When Ge$_{3}$Si$_{7}$ (space group Imm2, No. 44) (+1% [010] uniaxial strain, lateral dimensions fixed) is calculated with TASK, the calculated smallest direct gap is 0.833 eV. We ran Stillinger-Weber (force field) on ZnHg$_{3}$S$_{4}$ (space group I$\bar{4}$2m, No. 121) (remark: without LO-TO splitting) and found that its top optical phonon is 413 cm⁻¹. We ran AM05 on SnHg$_{4}$S$_{4}$Te (space group R3m, No. 160) and found that its energy of formation is -0.23 eV per atom. We ran PET-OMAD-S (machine-learned potential) on NbW3 (space group Immm) and found that its elastic Debye temperature is 320.9 K. When AlRu$_{2}$Sc$_{2}$ (space group Immm, No. 71) is calculated with HSE, the lowest optical phonon at the zone centre (negative if imaginary) is 117.3 cm⁻¹. When Zn$_{2}$RbBO$_{3}$Cl$_{2}$ (space group R32, No. 155) (under 3 GPa pressure) is calculated with HSE06+BSE, the binding energy of the lowest direct exciton is 0.977 eV, the energy of the lowest bright exciton is 5.121 eV and the refractive index at 589 nm with excitons is 1.710. We ran mBEEF on LuInS2 (space group P63/mmc) and found that its hole mass (harmonic mean over directions) is 0.327 m_e. We ran HSE on CdCu$_{2}$GeSe$_{3}$Te (space group Cm, No. 8) (+0.5% uniaxial strain parallel to [010]) and found that its calculated band gap is 0.81 eV. When L10 FeNi (-3% uniaxial strain parallel to [100]) is calculated with TPSS, the density of states within about 0.2 eV of the Fermi level is 0.611 states/eV per atom, the mean Fermi velocity is 4.723 10⁵ m/s, the spin polarisation near the Fermi level is -32.04 %, the largest spin moment on one atom is 2.571 μB and the uniaxial stress, positive in tension is -10.52 GPa. When unstrained Fe0.5Ni0.5 (alloy, Fm-3m) is measured, the ordered moment is 2.6 μB (for Fe, neutron diffraction and magnetometry). We ran WC on SrCaPt3Zn (space group R3m) and found that its density of states within about 0.2 eV of the Fermi level is 0.289 states/eV per atom. We ran r²SCAN on Tl2AlGaS4 (space group I-42m) and found that its volume is 25.0 Å³ per atom. When Ru$_{2}$FeV$_{5}$ (space group Cmmm, No. 65) is calculated with r²SCAN, the volume is 12.8 Å³ per atom. When Sc3In2Al2N7 (space group R-3m) (-1% biaxial strain in the (0001) plane) is calculated with PBE0, the volume is 10.6 Å³ per atom. When W$_{2}$ZrTiN$_{4}$ (space group Amm2, No. 38) is calculated with r²SCAN, the density of states within about 0.2 eV of the Fermi level is 0.137 states/eV per atom. When LiSrAs (space group P63/mmc) is calculated with PET-OMat-S (machine-learned potential), the lowest optical phonon at the zone centre (negative if imaginary) is 85.81 cm⁻¹. We ran LDA on VS (space group P$\bar{6}$m2, No. 187) and found that its volume is 12.5 Å³ per atom. Experimentally, VS (P63/mmc) has a volume of 14.21 Å³/atom (diffraction). We ran TASK on Au$_{2}$BeSiTe$_{4}$ (space group I$\bar{4}$, No. 82) and found that its calculated band gap is 0.96 eV. We ran GGA-PBEsol on PbB$_{2}$SnO$_{6}$ (space group R$\bar{3}$, No. 148) and found that its hole mass (harmonic mean over directions) is 1.836 m_e, its shear modulus (Hill average) is 47.85 GPa, its Young's modulus (Hill average) is 126.5 GPa, its elastic constant C11 is 245.4 GPa and its elastic constant C12 is 93.98 GPa. We ran r²SCAN on CuNiMg$_{2}$ (space group Fm$\bar{3}$m, No. 225) and found that its energy of formation is -0.06 eV per atom. We ran HISS on NiIr$_{2}$ (space group P$\bar{3}$m1, No. 164) (+1% uniaxial strain parallel to [11$\bar{2}$0]) and found that its volume is 13.4 Å³ per atom. When Al$_{2}$V$_{3}$Ti$_{3}$C$_{4}$ (space group P$\bar{3}$m1, No. 164) (at the lattice parameters of Ti$_{3}$Ta$_{3}$Al$_{2}$C$_{4}$) is calculated with GGA-PBEsol, the calculated band gap is 0.00 eV. When W$_{4}$Al (space group I4/m, No. 87) is calculated with MACE-MPA-0 (machine-learned potential) (remark: without LO-TO splitting), the top optical phonon is 269 cm⁻¹. When Y$_{2}$SrO$_{4}$ (space group Fd$\bar{3}$m, No. 227) is calculated with GGA-PBEsol, the lowest optical phonon at the zone centre (negative if imaginary) is 102.0 cm⁻¹, the mean electronic relative permittivity is 3.796, the mean lattice thermal conductivity at 300 K is 12.63 W/(m K), the mean lattice thermal conductivity at 300 K with a single isotope of each element is 12.64 W/(m K), the long-wavelength refractive index (mean over directions) is 1.948 and the birefringence (extraordinary less ordinary index) is 0.000. As measured, Y2SrO4 (Pnma) has a thermal conductivity of 7.6 W/(m K) (polycrystal, 300 K, 98.8% dense, laser flash). When Ga$_{2}$InAg$_{3}$O$_{6}$ (space group C2/m, No. 12) is calculated with r²SCAN, the volume is 12.9 Å³ per atom. We ran GGA-PBEsol on NbTlNa$_{2}$O$_{4}$ (space group I$\bar{4}$2m, No. 121) (biaxial ε$_{∥}$ = -1%, (001) plane) and found that its volume is 16.3 Å³ per atom. We ran LDA on NiCuTe (space group F-43m) (at 5 GPa) and found that its lowest optical phonon at the zone centre (negative if imaginary) is 143.8 cm⁻¹. When Al$_{2}$SrTe$_{4}$ (space group P4/nbm, No. 125) (biaxial ε$_{∥}$ = -2%, (110) plane) is calculated with r²SCAN, the lattice constant a is 8.351 Å, the lattice constant c is 6.604 Å, the density is 4.704 g/cm³, the mean distance to the nearest neighbour is 2.743 Å, the shortest distance from Sr to its first shell of neighbours is 3.475 Å and the longest distance from Sr to its first shell of neighbours is 3.531 Å. We ran r²SCAN on Sc3Ru2Rh (space group P-3m1) (remark: doubtful: it includes the strain energy of another functional's geometry) and found that its energy of mixing from ScRh and ScRu in the Pm-3m structure is -27.22 meV/atom. We ran optB86b-vdW on RuPdSi2 (space group Pmc21) and found that its density of states within about 0.2 eV of the Fermi level is 0.177 states/eV per atom. When In$_{2}$BaP$_{2}$ (space group R$\bar{3}$m, No. 166) is calculated with r²SCAN, the calculated smallest direct gap is 0.420 eV. When B$_{4}$PAsSb$_{2}$ (space group R3m, No. 160) (+0.5% uniaxial strain parallel to [11$\bar{2}$0]) is calculated with HSE, the mean transverse strain is -0.070 %. When CdZnO2 (space group I-42d) is calculated with B1WC, the calculated band gap is 1.22 eV.